First-principles data

crystal  symmetry  measured  functional  average volume per atom [A^3/atom]
HfO2  Pbca  volume 11.04 Å³/atom (diffraction)  PET-MAD-S 1.6 (machine-learned potential)  11.6
AsIn3P2  Cm  -  PET-MAD-S 1.6+D3(BJ) (machine-learned potential)  26.2
GaN  -  volume 11.52 Å³/atom (diffraction)  MACE-MPA-0+D3(BJ) (machine-learned potential)  11.4
C3GeSi6  Cm  -  GFN1-xTB (tight binding)  15.4